formula  theory  result  experiment
mohite (SnCu<sub>2</sub>S<sub>3</sub>)  r²SCANh  volume 20.0 Å³/atom  volume 20.06 Å³/atom (293 K, diffraction)
MgCu2-type Pt<sub>2</sub>Ce  PBE+D3  magnetic moment 0.24 μB/atom  -